{"formula": "NaLiZnS₂", "sg": "Cm", "case": "lattice parameters set to NaLiMnS₂ values", "xc": "DFT-r2SCAN", "⟨dNN⟩ [angstrom]": 2.461, "average of the 4 shortest interatomic distances from the Zn site [angstrom]": 2.419}
{"formula": "Ru3Ni2Cu", "sg": "P4mm", "case": "-1.5% biaxial strain in the (001) plane", "xc": "DFT-r2SCAN", "average DOS within approximately ±0.2 eV of the Fermi level [states/eV per atom]": 1.167, "E(ε) − E(0) [meV/atom]": 5.056, "average of the two in-plane principal stresses (tension taken as positive) [GPa]": -4.358}
{"formula": "Lu3O", "sg": "P6322", "xc": "DFT-r2SCAN", "cell volume per atom [Å³/atom]": 21.0}
{"formula": "C₅H₈NO₃PTe", "sg": "P2₁/c", "xc": "rVV10", "remark": "doubtful", "effective mass of electrons [m0]": 8.93}
{"formula": "VCr₂AlB₄", "sg": "Pmmm", "xc": "DFT (LDA)", "average DOS within approximately ±0.2 eV of the Fermi level [states/eV per atom]": 0.374}
{"formula": "ordered In₀.₇₅Al₀.₂₅Sb₀.₅As₀.₅", "sg": "P3m1", "xc": "PBE0", "theoretical minimum vertical band gap [eV]": 0.757}
{"formula": "NiAs-type IrSn", "case": "pressurized to 6 GPa", "xc": "DFT (LDA)", "cell volume per atom [Å³/atom]": 18.4, "experimental value": "IrSn (P63/mmc) at ambient pressure: volume = 19.05 Å³/atom (diffraction)"}
{"formula": "Ti₂Ni₄CdGa", "sg": "P4/mmm", "xc": "DFT-PBEsol", "average DOS within approximately ±0.2 eV of the Fermi level [states/eV per atom]": 1.011, "arithmetic mean of the Voigt and Reuss shear moduli [GPa]": 40.23, "Young's modulus E in the Hill approximation [GPa]": 111.6, "elastic stiffness c11 [GPa]": 242.8, "elastic stiffness c12 [GPa]": 111.4, "elastic stiffness c13 [GPa]": 153.6}
{"formula": "La₂CoIn₈", "sg": "P4/mmm", "xc": "DFT-r2SCAN", "bulk elastic modulus [GPa]": 63}
{"formula": "Pt2Ag3", "sg": "R-3m", "xc": "SevenNet-l3i5 (machine-learned potential)", "cell volume per atom [Å³/atom]": 16.8}
{"formula": "Pd₅Mn₂Sb", "sg": "I4/mmm", "xc": "PET-OMat-S (machine-learned potential)", "remark": "not the ground state", "cell volume per atom [Å³/atom]": 15.8}
{"formula": "AgCNS", "sg": "C2/c", "case": "+3% [100] uniaxial strain", "xc": "DFT-PBEsol", "effective mass of electrons [m0]": 0.71}